Computed values

Zn$_{3}$InAlO$_{6}$ [R3m, rhombohedral] / r²SCAN / most intense Raman peak: 643 cm⁻¹ / percentage share of the strongest Raman line in the spectrum's area: 63 / absolute Raman scattering efficiency of the strongest line: 64 ×10⁻⁹ per cm per sr / Raman scattering efficiency integrated over the whole spectrum: 100 ×10⁻⁹ per cm per sr / isotropic average of the electronic dielectric tensor: 3.86
Mg$_{2}$(AsO$_{4}$)F [Cc, monoclinic] / r²SCAN / most intense Raman peak: 880 cm⁻¹ / percentage share of the strongest Raman line in the spectrum's area: 16 / absolute Raman scattering efficiency of the strongest line: 29 ×10⁻⁹ per cm per sr / Raman scattering efficiency integrated over the whole spectrum: 180 ×10⁻⁹ per cm per sr / isotropic average of the electronic dielectric tensor: 2.65
MgCd4S5 [R3m] / r2SCAN+rVV10 and r2SCAN / most intense Raman peak: 61 cm⁻¹ / percentage share of the strongest Raman line in the spectrum's area: 44 / absolute Raman scattering efficiency of the strongest line: 140 ×10⁻⁹ per cm per sr / Raman scattering efficiency integrated over the whole spectrum: 310 ×10⁻⁹ per cm per sr / isotropic average of the electronic dielectric tensor: 5.08
Zn$_{2}$NBr [Pna2$_{1}$, orthorhombic] / r²SCAN / most intense Raman peak: 96 cm⁻¹ / percentage share of the strongest Raman line in the spectrum's area: 37 / absolute Raman scattering efficiency of the strongest line: 210 ×10⁻⁹ per cm per sr / Raman scattering efficiency integrated over the whole spectrum: 560 ×10⁻⁹ per cm per sr / isotropic average of the electronic dielectric tensor: 4.84
LiI [P63mc] / r2SCAN+rVV10 and r2SCAN / most intense Raman peak: 267 cm⁻¹ / percentage share of the strongest Raman line in the spectrum's area: 45 / absolute Raman scattering efficiency of the strongest line: 7.6 ×10⁻⁹ per cm per sr / Raman scattering efficiency integrated over the whole spectrum: 17 ×10⁻⁹ per cm per sr / isotropic average of the electronic dielectric tensor: 3.07; vs lab value: LiI (phase not stated): electronic permittivity 3.8 (4 K)
Ag$_{3}$Cu$_{3}$P$_{2}$S$_{8}$ [P1, triclinic] / r²SCAN / most intense Raman peak: 384 cm⁻¹ / percentage share of the strongest Raman line in the spectrum's area: 44 / absolute Raman scattering efficiency of the strongest line: 7600 ×10⁻⁹ per cm per sr / Raman scattering efficiency integrated over the whole spectrum: 17000 ×10⁻⁹ per cm per sr / isotropic average of the electronic dielectric tensor: 7.51
BaCaTi2O6 [Amm2] / r²SCAN / most intense Raman peak: 679 cm⁻¹ / percentage share of the strongest Raman line in the spectrum's area: 11 / absolute Raman scattering efficiency of the strongest line: 230 ×10⁻⁹ per cm per sr / Raman scattering efficiency integrated over the whole spectrum: 2200 ×10⁻⁹ per cm per sr / isotropic average of the electronic dielectric tensor: 4.82
BaAl$_{2}$O$_{4}$ [Ama2, orthorhombic] / r²SCAN / most intense Raman peak: 412 cm⁻¹ / percentage share of the strongest Raman line in the spectrum's area: 21 / absolute Raman scattering efficiency of the strongest line: 18 ×10⁻⁹ per cm per sr / Raman scattering efficiency integrated over the whole spectrum: 84 ×10⁻⁹ per cm per sr / isotropic average of the electronic dielectric tensor: 2.87
CuCd$_{2}$GaTe$_{4}$ [I$\bar{4}$2m, tetragonal] / r2SCAN+rVV10 and r2SCAN / most intense Raman peak: 129 cm⁻¹ / percentage share of the strongest Raman line in the spectrum's area: 72 / absolute Raman scattering efficiency of the strongest line: 15000 ×10⁻⁹ per cm per sr / Raman scattering efficiency integrated over the whole spectrum: 20000 ×10⁻⁹ per cm per sr / isotropic average of the electronic dielectric tensor: 9.47
BaZnSnS$_{4}$ [Fdd2, orthorhombic] / r2SCAN+rVV10 and r2SCAN / most intense Raman peak: 345 cm⁻¹ / percentage share of the strongest Raman line in the spectrum's area: 15 / absolute Raman scattering efficiency of the strongest line: 520 ×10⁻⁹ per cm per sr / Raman scattering efficiency integrated over the whole spectrum: 3500 ×10⁻⁹ per cm per sr / isotropic average of the electronic dielectric tensor: 4.92
powellite (CaMoO$_{4}$) / r²SCAN / most intense Raman peak: 892 cm⁻¹ / percentage share of the strongest Raman line in the spectrum's area: 37 / absolute Raman scattering efficiency of the strongest line: 450 ×10⁻⁹ per cm per sr / Raman scattering efficiency integrated over the whole spectrum: 1200 ×10⁻⁹ per cm per sr / isotropic average of the electronic dielectric tensor: 3.75
AgInW$_{2}$O$_{8}$ [P2/c, monoclinic] / r²SCAN / most intense Raman peak: 947 cm⁻¹ / percentage share of the strongest Raman line in the spectrum's area: 42 / absolute Raman scattering efficiency of the strongest line: 2400 ×10⁻⁹ per cm per sr / Raman scattering efficiency integrated over the whole spectrum: 5700 ×10⁻⁹ per cm per sr / isotropic average of the electronic dielectric tensor: 4.98
RuAsP [Pmn21] / r²SCAN / most intense Raman peak: 259 cm⁻¹ / percentage share of the strongest Raman line in the spectrum's area: 33 / absolute Raman scattering efficiency of the strongest line: 4800 ×10⁻⁹ per cm per sr / Raman scattering efficiency integrated over the whole spectrum: 15000 ×10⁻⁹ per cm per sr / isotropic average of the electronic dielectric tensor: 18.85
ordered Cd$_{0.5}$Zn$_{0.5}$Se [I$\bar{4}$2d, tetragonal] / r2SCAN+rVV10 and r2SCAN / most intense Raman peak: 63 cm⁻¹ / percentage share of the strongest Raman line in the spectrum's area: 54 / absolute Raman scattering efficiency of the strongest line: 240 ×10⁻⁹ per cm per sr / Raman scattering efficiency integrated over the whole spectrum: 440 ×10⁻⁹ per cm per sr / isotropic average of the electronic dielectric tensor: 6.49
SrBi$_{4}$S$_{7}$ [Cm, monoclinic] / r2SCAN+rVV10 and r2SCAN / most intense Raman peak: 198 cm⁻¹ / percentage share of the strongest Raman line in the spectrum's area: 14 / absolute Raman scattering efficiency of the strongest line: 3400 ×10⁻⁹ per cm per sr / Raman scattering efficiency integrated over the whole spectrum: 24000 ×10⁻⁹ per cm per sr / isotropic average of the electronic dielectric tensor: 9.86
CoN [F$\bar{4}$3m, cubic] / r²SCAN / most intense Raman peak: 609 cm⁻¹
ordered Mg$_{0.5}$Hg$_{0.5}$S [Pmc2$_{1}$, orthorhombic] / r²SCAN / most intense Raman peak: 84 cm⁻¹ / percentage share of the strongest Raman line in the spectrum's area: 29 / absolute Raman scattering efficiency of the strongest line: 400 ×10⁻⁹ per cm per sr / Raman scattering efficiency integrated over the whole spectrum: 1400 ×10⁻⁹ per cm per sr / isotropic average of the electronic dielectric tensor: 5.49
LiErSe$_{2}$ [R$\bar{3}$m, rhombohedral] / r²SCAN / most intense Raman peak: 174 cm⁻¹ / percentage share of the strongest Raman line in the spectrum's area: 67 / absolute Raman scattering efficiency of the strongest line: 520 ×10⁻⁹ per cm per sr / Raman scattering efficiency integrated over the whole spectrum: 770 ×10⁻⁹ per cm per sr / isotropic average of the electronic dielectric tensor: 6.03
ErAu2In [Fm-3m] / r²SCAN / most intense Raman peak: 66 cm⁻¹
Sr$_{6}$Ta$_{2}$O$_{11}$ [P1, triclinic] / r²SCAN / most intense Raman peak: 796 cm⁻¹ / percentage share of the strongest Raman line in the spectrum's area: 11 / absolute Raman scattering efficiency of the strongest line: 28 ×10⁻⁹ per cm per sr / Raman scattering efficiency integrated over the whole spectrum: 250 ×10⁻⁹ per cm per sr / isotropic average of the electronic dielectric tensor: 3.62
Sr$_{2}$ZnGe$_{2}$O$_{7}$ [P$\bar{4}$2$_{1}$m, tetragonal] / r²SCAN / most intense Raman peak: 770 cm⁻¹ / percentage share of the strongest Raman line in the spectrum's area: 39 / absolute Raman scattering efficiency of the strongest line: 95 ×10⁻⁹ per cm per sr / Raman scattering efficiency integrated over the whole spectrum: 240 ×10⁻⁹ per cm per sr / isotropic average of the electronic dielectric tensor: 3.06
α-AgSbS$_{2}$ [C2/c, monoclinic] / r²SCAN / most intense Raman peak: 312 cm⁻¹ / percentage share of the strongest Raman line in the spectrum's area: 19 / absolute Raman scattering efficiency of the strongest line: 7200 ×10⁻⁹ per cm per sr / Raman scattering efficiency integrated over the whole spectrum: 38000 ×10⁻⁹ per cm per sr / isotropic average of the electronic dielectric tensor: 8.27
Zn5In2S8 [I-4m2] / r²SCAN / most intense Raman peak: 336 cm⁻¹ / percentage share of the strongest Raman line in the spectrum's area: 36 / absolute Raman scattering efficiency of the strongest line: 770 ×10⁻⁹ per cm per sr / Raman scattering efficiency integrated over the whole spectrum: 2100 ×10⁻⁹ per cm per sr / isotropic average of the electronic dielectric tensor: 5.56
InBF4 [Pmn21] / r²SCAN / most intense Raman peak: 764 cm⁻¹ / percentage share of the strongest Raman line in the spectrum's area: 35 / absolute Raman scattering efficiency of the strongest line: 17 ×10⁻⁹ per cm per sr / Raman scattering efficiency integrated over the whole spectrum: 49 ×10⁻⁹ per cm per sr / isotropic average of the electronic dielectric tensor: 2.36
orthorhombic Zr$_{3}$N$_{4}$ / r²SCAN / most intense Raman peak: 61 cm⁻¹ / percentage share of the strongest Raman line in the spectrum's area: 18 / absolute Raman scattering efficiency of the strongest line: 1500 ×10⁻⁹ per cm per sr / Raman scattering efficiency integrated over the whole spectrum: 8700 ×10⁻⁹ per cm per sr / isotropic average of the electronic dielectric tensor: 9.64
BeCN$_{2}$ [I$\bar{4}$m2, tetragonal] / r²SCAN / most intense Raman peak: 1376 cm⁻¹ / percentage share of the strongest Raman line in the spectrum's area: 80 / absolute Raman scattering efficiency of the strongest line: 370 ×10⁻⁹ per cm per sr / Raman scattering efficiency integrated over the whole spectrum: 460 ×10⁻⁹ per cm per sr / isotropic average of the electronic dielectric tensor: 3.49
ottemannite Sn2S3 [Pnma] / r2SCAN+rVV10 and r2SCAN / most intense Raman peak: 307 cm⁻¹ / percentage share of the strongest Raman line in the spectrum's area: 40 / absolute Raman scattering efficiency of the strongest line: 12000 ×10⁻⁹ per cm per sr / Raman scattering efficiency integrated over the whole spectrum: 31000 ×10⁻⁹ per cm per sr / isotropic average of the electronic dielectric tensor: 8.61
8H-ZnS / r²SCAN / most intense Raman peak: 275 cm⁻¹ / percentage share of the strongest Raman line in the spectrum's area: 41 / absolute Raman scattering efficiency of the strongest line: 15 ×10⁻⁹ per cm per sr / Raman scattering efficiency integrated over the whole spectrum: 37 ×10⁻⁹ per cm per sr / isotropic average of the electronic dielectric tensor: 5.42; vs lab value: ZnS (ZnS type): electronic permittivity 5.07
LaYZn2As2O2 [P4mm, no. 99] / r²SCAN / most intense Raman peak: 95 cm⁻¹ / percentage share of the strongest Raman line in the spectrum's area: 40 / absolute Raman scattering efficiency of the strongest line: 1000 ×10⁻⁹ per cm per sr / Raman scattering efficiency integrated over the whole spectrum: 2500 ×10⁻⁹ per cm per sr / isotropic average of the electronic dielectric tensor: 8.92
β-SiC / r²SCAN / most intense Raman peak: 799 cm⁻¹ / percentage share of the strongest Raman line in the spectrum's area: 100 / absolute Raman scattering efficiency of the strongest line: 91 ×10⁻⁹ per cm per sr / Raman scattering efficiency integrated over the whole spectrum: 91 ×10⁻⁹ per cm per sr / isotropic average of the electronic dielectric tensor: 6.52; vs lab value: electronic permittivity 6.48 (zincblende)
Pr(HCO$_{2}$)$_{3}$ [R3m, rhombohedral] / r²SCAN / most intense Raman peak: 3033 cm⁻¹ / percentage share of the strongest Raman line in the spectrum's area: 23 / absolute Raman scattering efficiency of the strongest line: 89 ×10⁻⁹ per cm per sr / Raman scattering efficiency integrated over the whole spectrum: 390 ×10⁻⁹ per cm per sr / isotropic average of the electronic dielectric tensor: 2.91
X2-Y$_{2}$SiO$_{5}$ [C2/c, monoclinic] / r²SCAN / most intense Raman peak: 92 cm⁻¹ / percentage share of the strongest Raman line in the spectrum's area: 13 / absolute Raman scattering efficiency of the strongest line: 26 ×10⁻⁹ per cm per sr / Raman scattering efficiency integrated over the whole spectrum: 210 ×10⁻⁹ per cm per sr / isotropic average of the electronic dielectric tensor: 3.30; vs lab value: electronic permittivity 3.16 (greatest principal value, infrared generalized ellipsometry)